Simulation summary

cubic perovskite CsYbCl3 [Pm-3m], +2.4% uniaxial strain along [110]
functional: BLYP+D3(BJ)
calculated smallest direct gap: 0.749 eV

InGaSSe [P3m1, No. 156], +1.5% biaxial strain parallel to (0001)
functional: HSE06+D3(BJ)
calculated smallest direct gap: 1.127 eV

FeSi-type RuGe, +2% strain along [111], no Poisson relaxation
functional: evGW@r²SCAN
remark: doubtful
calculated smallest direct gap: 0.431 eV
measured: unstrained RuGe (B20 cubic, P213): band gap 0.15 eV (ceramic, electrical resistivity)

Sr4Ti3O10 [I4/mmm]
functional: TM
calculated smallest direct gap: 2.293 eV

ZrSiO4 [P63mc]
functional: optPBE-vdW
calculated smallest direct gap: 4.452 eV

KMgCuSe$_2$ [P2/c, No. 13], P = 2 GPa
functional: DSH
calculated smallest direct gap: 4.192 eV

Pb4GeSe2Te3 [R3m], on the lattice of Pb4SnSe2Te3
functional: r²SCAN0
calculated smallest direct gap: 1.683 eV

bixbyite indium(III) oxide, +2.4% biaxial strain parallel to (001)
functional: evGW0@PBEsol
calculated smallest direct gap: 1.595 eV
measured: unstrained In2O3 (Ia-3): optical gap 3.7 eV

LaFBr$_2$ [P6$_3$/mmc, No. 194], +0.75% uniaxial deformation along [11-20]
functional: HSE06+D3
remark: doubtful: the cell may not be fully relaxed
calculated smallest direct gap: 5.097 eV

InAl$_2$PAs$_2$ [Imm2, No. 44]
functional: DFT-HSE06
calculated smallest direct gap: 2.348 eV

ordered Sn$_{0.75}$Ge$_{0.25}$O$_2$ [P-4m2, No. 115], -1% biaxial strain parallel to (110)
functional: r²SCAN+D3(BJ)-ATM
calculated smallest direct gap: 2.449 eV

Cd2OTe [I-42d], +3% biaxial strain in the (001) plane, other dimensions held
functional: DFT-HSE06
remark: doubtful
calculated smallest direct gap: 0.456 eV

AgCd2InS4 [I-42m], -4.5% biaxial strain in the (001) plane, other dimensions held
functional: DD-r²SCANH
calculated smallest direct gap: 2.340 eV

tristrontium dibismuthide (Sr$_3$Bi$_2$) [P-3m1, No. 164]
functional: PBEsol+U
calculated smallest direct gap: 0.167 eV

Li5PS [P4/mmm], -0.8% uniaxial strain along [001]
functional: DFT-HSE06
calculated smallest direct gap: 2.866 eV

MgCd$_3$S$_2$Se$_2$ [R3m, No. 160]
functional: DFT-HSE06
calculated smallest direct gap: 1.296 eV

zinc(II) selenide (ZnSe), +3% strain along [111], no Poisson relaxation
functional: DFT-r2SCAN
calculated smallest direct gap: 1.675 eV
measured: unstrained ZnSe (F-43m): band gap 2.67 eV (300 K, direct)

In3GaP4 [Amm2], on the lattice of In3GaAs4
functional: DFT-HSE06
calculated smallest direct gap: 0.836 eV
measured: In0.75Ga0.25P (P63mc): band gap 1.6 eV (nanostructure, 10 K, photoluminescence assigned to band-to-band emission)

In5AlP6 [R3]
functional: PBE0
calculated smallest direct gap: 2.478 eV

NaRhS$_2$ [P-3m1, No. 164]
functional: DD-r²SCANH
calculated smallest direct gap: 1.955 eV

LuBrI$_2$ [P2$_1$/m, No. 11], -0.75% biaxial strain parallel to (010)
functional: r²SCAN+D3(BJ)
calculated smallest direct gap: 2.974 eV

SrMg$_5$Bi$_4$ [P-3m1, No. 164]
functional: DFT-HSE06
calculated smallest direct gap: 0.623 eV

tantala (Ta$_2$O$_5$) [Cmmm, No. 65], (001) in-plane biaxial strain of +2%, no out-of-plane cell relaxation
functional: optB88-vdW
calculated smallest direct gap: 2.924 eV
measured: unstrained Ta2O5 (Amm2): band gap 4.0 eV (powder, diffuse reflectance)

K$_2$AgI$_2$Br [Immm, No. 71], cell parameters taken from K$_2$NaI$_2$Br
functional: HSE12
calculated smallest direct gap: 3.735 eV